Sc5Hf5Co2Ni7 (space group P1) by DFT-r2SCAN => calculated band gap 0.0 eV
CsZrBr3 (space group P-6m2) by r2SCAN+rVV10 => calculated band gap 0.2 eV
PdCr2Te4 (space group Fd-3m) by DFT-r2SCAN => calculated band gap 0.0 eV
LiAgIn2Se4 (space group Pmn21) by DFT-HSE06 => calculated band gap 1.6 eV
Ca2ZrBr6 (space group P21/m) by DFT-HSE06 => calculated band gap 0.4 eV
LuBi2O4I (space group P4/mmm) by DFT-HSE06 => calculated band gap 2.2 eV
Na2AuO (space group Pnnm) by DFT-r2SCAN => calculated band gap 1.5 eV
MgSb2Br2 (space group R-3m) by DFT-HSE06 => calculated band gap 1.5 eV
BaBiO2Cl (space group Cmmm) by DFT-HSE06 => calculated band gap 3.8 eV [experimental value: BaBiO2Cl (Cmcm): band gap = 3.71 eV (powder, UV-vis diffuse reflectance)]
Sr2Pt (space group Pca21) by DFT-PBE => calculated band gap 0.0 eV
LuRuO4 (space group P21/c) by DFT-r2SCAN => calculated band gap 0.8 eV
Sr2ZnO2I2 (space group I4/mmm) by DFT-HSE06 => calculated band gap 3.1 eV